First-principles data

PtAu [R-3m], (10-10) surface, 6.5 Å film / DFT-PBEsol / work function φ: 5.63 eV
PdSe2 [Pa-3], (110) surface, 6.7 Å film / DFT (r2SCAN) / work function φ: 5.06 eV; vs observed: PdSe2 (puckered pentagonal layered, Pbca): work function 4.88 eV (film, 20 layers, Kelvin probe force microscopy)
AgAl3 [P2/c], (001)-oriented surface, d_slab = 12.1 Å / DFT-PBE / work function φ: 4.06 eV
NiSi, (001) film, about 9 Å thick / DFT (r2SCAN) / work function φ: 4.80 eV
TiGeSi [C2/c], (001)-oriented surface, d_slab = 8.7 Å / DFT-PBE / work function φ: 3.81 eV
HfTaSe4, substitutional Cl on the Se site (Cl_{Se}) (next to 1 Hf and 2 Ta) in a sheet, biaxial strain ε∥ = -3%, Cl doping level 6.25% / RPBE / work function φ: 4.56 eV
MoC, (10-10) surface slab, with a thickness of about 10 Å / DFT (LDA) / work function φ: 4.84 eV
Au5CuSn6 [C2/m], (100)-oriented surface, d_slab = 6.6 Å / DFT (r2SCAN) / work function φ: 4.57 eV
TaZrS4 [P2/m], free-standing 2D crystal, 2-layer-thick film / DFT (LDA) / work function φ: 5.51 eV
3R-TaS2, free-standing 2D crystal, 5-layer-thick film / PBE+D3(BJ) / work function φ: 5.97 eV; vs observed: TaS2 (P63/mmc): work function 5.6 eV
CsCl-type LiAg [Pm-3m], (110)-oriented surface, d_slab = 6.7 Å / DFT (r2SCAN) / work function φ: 3.64 eV
AuZnGa, (10-10) surface slab, around 12 Å in thickness, indices relative to the ordered structure's axes / vdW-DF2 / work function φ: 4.51 eV
fcc Au, (001)-oriented surface, d_slab = 22.4 Å / DFT (r2SCAN) / work function φ: 5.09 eV; vs observed: work function 5.47 eV (fcc, single crystal, (001) face)
ZrWGe2Si2 [Amm2], (010)-oriented surface, d_slab = 4.8 Å / DFT-PBE / work function φ: 4.06 eV
NbMoCN [P63mc], (11-20)-oriented surface, d_slab = 4.4 Å / DFT-PBE / work function φ: 3.85 eV
γ-Ni, (001)-oriented surface, d_slab = 3.5 Å / DFT-PBEsol / work function φ: 5.13 eV; vs observed: work function 5.22 eV ((001) face)
MnFeP2S6 [C2], free-standing 2D crystal, thickness 1 layer / r2SCAN+rVV10 / work function φ: 5.39 eV
ordered NiGe0.5Si0.5 [P21], (100)-oriented surface, d_slab = 9.2 Å / DFT (LDA) / work function φ: 4.73 eV
Pb, (0001) surface slab, approximately 15 Å thick, with Ge on the outermost Pb sites / DFT (LDA) / work function φ: 4.58 eV
cubic ZrN, (001)-oriented surface, d_slab = 6.8 Å / DFT-PBE / work function φ: 2.28 eV; vs observed: ZrN (Fm-3m): work function 3.9 eV
CoCu, (11-20) surface slab, with a thickness of about 7 Å / DFT-PBEsol / work function φ: 4.54 eV
NiZrP2 [P4/nmm], (100)-oriented surface, d_slab = 3.6 Å / DFT-PBE / work function φ: 4.49 eV
CaB6 [Pm-3m], (110)-oriented surface, d_slab = 5.9 Å / DFT-PBEsol (remark: doubtful) / work function φ: 5.09 eV; vs observed: CaB6 (Pm-3m): work function 2.9 eV (thermionic)
TiPtSiGe [Pmn21], (100)-oriented surface, d_slab = 7.2 Å / DFT (r2SCAN) / work function φ: 4.54 eV
Co2ZrSi2 [I4/mmm], (100) surface, 5.6 Å film / DFT-PBEsol / work function φ: 4.55 eV
HfSn2, (0001) surface slab, approximately 13 Å thick, with Pb on the outermost Sn sites / WC / work function φ: 4.02 eV
FeNbSe4 [Cm], free-standing 2D crystal, 2-layer-thick film / DFT-PBEsol (remark: doubtful) / work function φ: 4.80 eV
Al5AsSb4 [R3m], (11-20) surface, 6.4 Å film / DFT-PBEsol (remark: doubtful) / work function φ: 5.00 eV
TiMoN2 [P-6m2], (11-20)-oriented surface, d_slab = 5.7 Å / DFT (LDA) / work function φ: 3.96 eV
PdAuSn8 [C222], (010) surface, 17.3 Å film / optB88-vdW / work function φ: 4.22 eV
Rb2Pd3Se4 [Fddd], (010)-oriented surface, d_slab = 8.3 Å / DFT-PBEsol / work function φ: 4.41 eV
CaN2, (100) film, about 9 Å thick, with Ba for the outermost Ca / DFT (LDA) / work function φ: 0.90 eV